Calculated properties

According to DFT (PBEsol), AgTi2 [I4/mmm, no. 139] has a lattice parameter a of 2.883 Å and a c-axis length of 11.93 Å. As measured, AgTi2 (I4/mmm) has a = 2.95 Å (MoSi2 type (C11b)).
At the DFT (PBEsol) level, an As-on-Se substitution (As_Se) in Sn3SeTe2 [P-3m1, no. 164] (on 1 of 4 sublattice sites) shows a lattice parameter a of 4.342 Å, a c-axis length of 10.66 Å, a mean dopant–neighbour distance over the 6 closest atoms of 2.914 Å and a change in cell volume per atom of -1.008 %.
According to r2SCAN+D3(BJ), ZrHf2SSe5 [Cm, no. 8] has a lattice parameter a of 19.41 Å, a unit-cell parameter b of 3.739 Å, a c-axis length of 6.153 Å, a density of 6.508 g/cm^3, a mean distance to the closest neighbouring atom of 2.619 Å and a β (conventional cell) of 90.16 degrees.
According to DFT (PBEsol), a Sb-on-Ge substitution (Sb_Ge) (site 3 of 3) in ordered Ge0.375Si0.625 [R3m, no. 160] (on 1 of 12 sublattice sites) has a lattice parameter a of 3.929 Å, a c-axis length of 38.29 Å, a mean dopant–neighbour distance over the 4 closest atoms of 2.568 Å and a change in cell volume per atom of 1.073 %.
At the DFT (PBE) level, Co2MnGe [Fm-3m, no. 225] shows a lattice parameter a of 5.732 Å. When it is measured, a = 5.743 Å (L21, 298 K).
At the DFT (PBE) level, a S-on-Bi substitution (S_Bi) (site 2 of 2) in Bi3Ga4Sb [I4mm, no. 107] (on 1 of 12 sublattice sites) shows a lattice parameter a of 6.540 Å, a c-axis length of 10.11 Å, a mean dopant–neighbour distance over the 4 closest atoms of 2.551 Å and a change in cell volume per atom of -0.672 %.
According to DFT (PBE), Al5P4As [R3m] has a lattice parameter a of 3.924 Å and a c-axis length of 48.07 Å.
According to DFT (PBE), Al2CO [Ima2, no. 46] has a lattice parameter a of 6.378 Å, a unit-cell parameter b of 6.313 Å, a c-axis length of 9.220 Å, a density of 2.933 g/cm^3, a mean distance to the closest neighbouring atom of 1.918 Å and a shortest interatomic distance d_min of 1.895 Å. Measurements on Al2CO (wurtzite, P63mc) find a density of 3.09 g/cm³ (X-ray density).
According to PBE+D3(BJ), a Sb-on-Sn substitution (Sb_Sn) (site 3 of 3) in PtSn3Se8 [P2/m, no. 10] (on 1 of 6 sublattice sites) has a lattice parameter a of 6.624 Å, a unit-cell parameter b of 3.841 Å, a c-axis length of 11.35 Å, a mean dopant–neighbour distance over the 6 closest atoms of 2.776 Å and a change in cell volume per atom of 0.177 %.
According to DFT (PBEsol), a Cd-on-Al substitution (Cd_Al) (next to 7 Al and 5 Ni) in Al5Ni3 [C2/m, no. 12] (on 1 of 20 sublattice sites) has a lattice parameter a of 9.350 Å, a unit-cell parameter b of 5.449 Å, a c-axis length of 4.418 Å, a mean dopant–neighbour distance over the 12 closest atoms of 2.714 Å and a change in cell volume per atom of 1.344 %.
At the DFT (PBEsol) level, Al3CuNi2 [P4mm, no. 99] shows a lattice parameter a of 3.016 Å and a c-axis length of 8.126 Å.
At the DFT (PBE) level, B1 NaF shows a lattice parameter a of 4.696 Å, a density of 2.693 g/cm^3, a mean distance to the closest neighbouring atom of 2.348 Å and a mean interatomic distance between fluorine and its 6 nearest neighbouring atoms of 2.348 Å. As measured, it has a = 4.63 Å (298 K) and a density of 2.804 g/cm³ (cubic, single crystal, 300 K).
At the DFT (PBEsol) level, anti-rutile Ti2N shows a lattice parameter a of 4.904 Å, a c-axis length of 3.004 Å, a density of 5.044 g/cm^3, a mean distance to the closest neighbouring atom of 2.059 Å and a shortest interatomic distance d_min of 2.059 Å. In experiments on it, a = 4.945, c = 3.034 Å (database) and the density is 4.91 g/cm³ (X-ray density).
At the rev-vdW-DF2 level, an In-on-Sn substitution (In_Sn) in MoSnSe4 [P-6m2, no. 187] (on 1 of 4 sublattice sites) shows a lattice parameter a of 3.530 Å, a c-axis length of 12.70 Å, a mean dopant–neighbour distance over the 6 closest atoms of 2.718 Å and a change in cell volume per atom of -0.358 %.
At the DFT (PBEsol) level, a Pb-on-Al substitution (Pb_Al) (3-fold site) in AlGaNP [P3m1, no. 156] (on 1 of 8 sublattice sites) shows a lattice parameter a of 3.546 Å, a c-axis length of 11.59 Å, a mean dopant–neighbour distance over the 3 closest atoms of 2.416 Å and a change in cell volume per atom of 3.866 %.
At the DFT (PBEsol) level, an As-on-S substitution (As_S) in cooperite (PtS) (-0.75% (001) epitaxial strain, dopant fraction 1/16) shows a lattice parameter a of 3.449 Å, a c-axis length of 6.161 Å, a mean dopant–neighbour distance over the 4 closest atoms of 2.372 Å and a change in cell volume per atom of 0.895 %.
At the DFT-LDA level, a Sb-on-As substitution (Sb_As) in Ga2AsBi [R3m, no. 160] (on 1 of 13 sublattice sites) shows a lattice parameter a of 4.202 Å, a c-axis length of 20.74 Å, a mean dopant–neighbour distance over the 4 closest atoms of 2.646 Å and a change in cell volume per atom of 0.794 %.
According to DFT (PBE), ordered Ge0.25Si0.75 [Fmm2, no. 42] has a lattice parameter a of 3.913 Å, a unit-cell parameter b of 9.532 Å and a c-axis length of 9.648 Å.
According to DFT (PBE), Pt2Si [I4/mmm] has a lattice parameter a of 3.968 Å, a c-axis length of 6.018 Å, a density of 14.66 g/cm^3, a mean distance to the closest neighbouring atom of 2.490 Å and a shortest interatomic distance d_min of 2.490 Å. Measurements on it find a = 3.933, c = 5.91 Å (α, ZrH2 type, at 34 at.% Si) and a density of 15.196 g/cm³ (α, ZrH2 type, at 34 at.% Si, X-ray density).
At the DFT (r2SCAN) level, an Al-on-Zn substitution (Al_Zn) (site 2 of 2) in SnHfZn2O6 [R3, no. 146] (on 1 of 8 sublattice sites) shows a lattice parameter a of 5.269 Å, a c-axis length of 14.19 Å, a mean dopant–neighbour distance over the 3 closest atoms of 1.884 Å and a change in cell volume per atom of -0.197 %.
At the DFT (r2SCAN) level, a Sb-on-Ge substitution (Sb_Ge) in ordered WGe0.5Si1.5 [P2/m, no. 10] (on 1 of 4 sublattice sites) shows a lattice parameter a of 4.597 Å, a unit-cell parameter b of 4.616 Å, a c-axis length of 8.007 Å, a mean dopant–neighbour distance over the 10 closest atoms of 2.734 Å and a change in cell volume per atom of 2.323 %.
According to DFT-LDA, a Sc-on-Ta substitution (Sc_Ta) (site 1 of 3) in Ta3TiC3 [R3m, no. 160] (on 1 of 12 sublattice sites) has a lattice parameter a of 3.087 Å, a c-axis length of 29.69 Å, a mean dopant–neighbour distance over the 6 closest atoms of 2.255 Å and a change in cell volume per atom of 0.602 %.
According to PBE+D3(BJ), Sn3GeSSe7 [Pm, no. 6] has a lattice parameter a of 8.778 Å, a unit-cell parameter b of 3.768 Å, a c-axis length of 8.890 Å, a density of 5.746 g/cm^3, a mean distance to the closest neighbouring atom of 2.632 Å and a β (conventional cell) of 94.94 degrees.
According to DFT (r2SCAN), Hg2Zn3S4Se [R3m] has a lattice parameter a of 3.979 Å, a c-axis length of 49.57 Å, a density of 5.896 g/cm^3, a mean distance to the closest neighbouring atom of 2.410 Å and a shortest interatomic distance d_min of 2.309 Å.